{"compound": "Y2Sc3N5", "space_group": "I4/mmm, #139", "method": "GGA-PBEsol", "wavenumber of the lowest-lying optical phonon at the Brillouin zone centre (negative if imaginary) [cm⁻¹]": 117.7}
{"compound": "chalcopyrite copper aluminium diselenide", "space_group": "I-42d, #122", "system": "chlorine replacing selenium, site fraction 1/16", "method": "GGA-PBE", "remark": "doubtful: it includes the strain energy of another functional's geometry", "substitution energy [eV]": 1.3}
{"compound": "Ruddlesden-Popper Ba2ZrO4(001) surface", "space_group": "I4/mmm, #139", "system": "6.7-Å-thick slab", "method": "HSE06@PBE", "calculated band-gap energy [eV]": 4.0}
{"compound": "rhombohedral aluminium carbide", "system": "neutral carbon vacancy defect (5-fold site), supercell of 28 atoms, under carbon-rich conditions", "method": "PET-OMat-S (machine-learned potential)", "E_form [eV]": 2.0}
{"compound": "BiSbS3", "space_group": "P2_1/m, #11", "method": "PBE+D3(BJ)", "remark": "doubtful", "hole effective mass (harmonic mean over directions) [m_e]": 0.397}
{"compound": "ordered Ge0.75Si0.25(11-20) surface", "space_group": "P3m1, #156", "system": "slab thickness 4.0 Å, H-passivated", "method": "optB88-vdW", "conduction band minimum below the vacuum level [eV]": 3.0}
{"compound": "ZrS", "space_group": "Pmmn", "system": "Hf substituting for Zr, under +1% of biaxial strain in the (100) plane, 25% Hf", "method": "GGA-PBEsol", "N(E) within ~0.4 eV of EF [states/eV per atom]": 0.596}
{"compound": "GeSc4Te7", "space_group": "P-3m1", "system": "neutral Sc vacancy (site 2 of 2), 36-atom cell", "method": "GGA-PBE", "average nearest-neighbor outward relaxation at the defect site [Å]": 0.449, "maximum change in position of a host atom [Å]": 0.897}
{"compound": "wurtzite aluminum arsenide(11-20) surface", "space_group": "P6_3mc, #186", "system": "4.0-Å-thick slab", "method": "WC", "remark": "doubtful: it includes the strain energy of another functional's geometry", "surface energy γ [J/m^2]": 0.7}
{"compound": "rutile titania", "system": "neutral titanium vacancy defect, supercell of 24 atoms, under oxygen-rich conditions", "method": "LAK", "remark": "doubtful: it includes the strain energy of another functional's geometry", "E_form [eV]": 6.2}
{"compound": "KRb3Pd6Te8", "space_group": "C2", "method": "WC", "hole effective mass (harmonic mean over directions) [m_e]": 0.746}
{"compound": "rhombohedral CrCl3", "space_group": "R-3", "method": "LDA", "calculated maximum gap around the Fermi energy [eV]": 1.409, "calculated energy separation between the highest filled and lowest empty states [eV]": 1.409, "experiment": "optical gap = 1.76 eV (single crystal, low-temperature absorbance)"}
{"compound": "Al7P2As5", "space_group": "R3m, #160", "system": "tin replacing arsenic (site 4 of 5), site fraction 1/15", "method": "GGA-PBE", "substitution energy [eV]": 2.4}
{"compound": "Mn3Si", "space_group": "Fm-3m", "system": "(110) surface, 7.9 Å film", "method": "r²SCAN", "calculated band-gap energy [eV]": 0.0, "experiment": "bulk Mn3Si (Fm-3m): band gap = 0 eV (metallic, no gap)"}
{"compound": "ordered GaP0.5As0.5(11-20) surface", "space_group": "P3m1, #156", "system": "4.0-Å-thick slab", "method": "HSE06@PBE", "calculated Eg^dir [eV]": 2.607, "experiment": "GaP0.5As0.5 (alloy, F-43m): smallest direct gap = 2.04 eV (polycrystal, 1e+17 carriers per cm³, 300 K, electroreflectance)"}
{"compound": "cubic lanthana", "system": "yttrium replacing lanthanum (site 2 of 2), site fraction 1/16", "method": "r²SCAN", "unit-cell edge length a [Å]": 11.32, "mean distance between the dopant and its 6 nearest neighbours [Å]": 2.325, "change in average atomic volume [%]": -1.205}